Benchmark for tetragonal BiOCl (P4/nmm)

Lattice thermal conductivity at 300 K
- calculated, Boltzmann equation in r2SCAN+rVV10: 3.99 W/(m K)
- calculated, r2SCAN+rVV10: 4 W/(m K)
- calculated, Boltzmann equation in PET-MAD, on a structure that the potential relaxed and DFT didn't, by the Boltzmann equation in a learned potential: 2.85 W/(m K)
- experiment: 1.2 W/(m K) (thermal conductivity, polycrystal, in the basal plane, 295 K)

Formation energy
- calculated, DFT (PBE): -1.262 eV/atom
- calculated, HSE06 hybrid DFT: -1.23 eV/atom
- calculated, BLYP+D3: -1.337 eV/atom
- calculated, rev-vdW-DF2: -1.43 eV/atom
- calculated, BEEF-vdW: -1.339 eV/atom
- calculated, revTPSS: -1.332 eV/atom
- calculated, DFT (PBEsol): -1.342 eV/atom
- calculated, MACE-MPA-0+D3(BJ) (machine-learned potential): -1.552 eV/atom
- calculated, r2SCAN+D3(BJ): -1.487 eV/atom
- calculated, PBE+D4: -1.433 eV/atom
- calculated, PBE0: -1.247 eV/atom
- calculated, HSE06, corrected for spin-orbit coupling: -1.068 eV/atom
- calculated, vdW-DF3-opt2: -1.465 eV/atom
- calculated, r2SCAN meta-GGA: -1.415 eV/atom
- experiment: -366.9 kJ/mol, or -1.268 eV/atom (formation enthalpy, tetragonal, 298 K)
- experiment: -369 kJ/mol, or -1.27 eV/atom (formation enthalpy, tetragonal)
- experiment: -365.3 kJ/mol, or -1.262 eV/atom (formation enthalpy, E0_1 type, 298 K)

Lattice constant c
- calculated, optB88-vdW: 7.429 Å
- calculated, DFT (PBEsol): 7.352 Å
- calculated, BEEF-vdW: 8.073 Å
- calculated, PBE+D3: 7.348 Å
- calculated, DFT-LDA: 7.169 Å
- calculated, r2SCAN meta-GGA: 7.581 Å
- calculated, revPBE+D3: 7.263 Å
- calculated, r2SCAN0: 7.579 Å
- calculated, MS2: 7.56 Å
- calculated, revTPSS: 7.454 Å
- calculated, HSE06 hybrid DFT: 7.933 Å
- calculated, SCAN: 7.512 Å
- calculated, PBE0: 7.909 Å
- calculated, DFT (PBE): 8.156 Å
- experiment: 7.395 Å (tetragonal)
- experiment: 7.369 Å (tetragonal)
- experiment: 7.347 Å (tetragonal)
- experiment: 7.349 Å (293 K, diffraction)

Density
- calculated, r2SCAN+D4: 7.7 g/cm³
- calculated, rev-vdW-DF2: 7.64 g/cm³
- calculated, r2SCAN meta-GGA: 7.53 g/cm³
- calculated, HSE06+D3: 8.02 g/cm³
- calculated, optB86b-vdW: 7.68 g/cm³
- calculated, r2SCAN+D3(BJ): 7.754 g/cm³
- calculated, r2SCAN+D3: 7.75 g/cm³
- calculated, DFT (PBEsol): 7.815 g/cm³
- calculated, r2SCAN+rVV10: 7.76 g/cm³
- calculated, PBE+D3(BJ): 7.73 g/cm³
- experiment: 7.72 g/cm³ (tetragonal, 298 K)
- experiment: 7.76 g/cm³ (bismoclite, calculated from unit cell, X-ray density)

Volume
- calculated, DFT (PBEsol): 18.45 Å³/atom
- calculated, DFT (PBE): 20.79 Å³/atom
- calculated, HSE06 hybrid DFT: 19.81 Å³/atom
- calculated, SevenNet-l3i5+D3(BJ) (machine-learned potential): 18.57 Å³/atom
- calculated, r2SCAN0: 18.88 Å³/atom
- calculated, SevenNet-0+D3(BJ) (machine-learned potential): 18.56 Å³/atom
- calculated, optB86b-vdW: 18.78 Å³/atom
- calculated, PBE0: 19.74 Å³/atom
- calculated, HSEsol: 18.35 Å³/atom
- calculated, RPBE+D3: 19.61 Å³/atom
- calculated, DFT-LDA: 17.68 Å³/atom
- calculated, r2SCAN meta-GGA: 19.16 Å³/atom
- calculated, BLYP+D3: 20.31 Å³/atom
- calculated, rVV10: 19.32 Å³/atom
- experiment: 18.52 Å³/atom (diffraction)
- experiment: 18.49 Å³/atom (293 K, diffraction)
- experiment: 18.59 Å³/atom (diffraction)

Direct gap
- calculated, GW (G0W0 from PBE): 3.76 eV
- calculated, optB88-vdW: 2.97 eV
- calculated, SCAN: 3.33 eV
- calculated, DFT (PBE): 3.07 eV
- calculated, HSE06 hybrid DFT: 4.11 eV
- calculated, G0W0 from PBE, on the r2SCAN+rVV10 structure: 4.13 eV
- calculated, r2SCAN+D3: 3.46 eV
- calculated, DFT-LDA: 2.83 eV
- calculated, GW (G0W0 from PBEsol): 3.81 eV
- calculated, PBE0: 4.96 eV
- calculated, PBE+D4: 2.95 eV
- calculated, DFT (PBEsol): 2.90 eV
- calculated, LDA (VWN): 2.84 eV
- calculated, r2SCAN meta-GGA: 3.43 eV
- experiment: 3.5 eV (smallest direct gap, 298 K, optical absorption)